Simulation summary

* wurtzite BeTe (No. 186), +0.75% biaxial strain parallel to (11-20): DFT (PBEsol) (remark: without LO-TO splitting) top optical phonon 502 cm⁻¹ [observed: BeTe (F-43m): highest zone-centre phonon = 461 cm⁻¹ (film, Raman scattering)]
* AlCu2Si (No. 225): DFT (PBEsol) (remark: without LO-TO splitting) top optical phonon 242 cm⁻¹
* NSc2 (No. 164): hybrid DFT (HSE06) (remark: without LO-TO splitting) top optical phonon 454 cm⁻¹
* MoN2 (No. 194), at 10 GPa: DFT (PBEsol) (remark: without LO-TO splitting) top optical phonon 1190 cm⁻¹
* AgAlZr2 (No. 123), +1.5% [110] uniaxial strain, lateral dimensions fixed: hybrid DFT (HSE06) (remark: without LO-TO splitting) top optical phonon 292 cm⁻¹
* Mo3Ta2NbC6 (P-3m1): PET-OMAD-S (machine-learned potential) (remark: without LO-TO splitting) top optical phonon 699 cm⁻¹
* Ca2NF (R-3m): DFT (PBEsol) (remark: without LO-TO splitting) top optical phonon 480 cm⁻¹
* Ag2Cl6RbY (No. 148), fixed KAg2YCl6 cell: DFT (r2SCAN) (remark: without LO-TO splitting) top optical phonon 260 cm⁻¹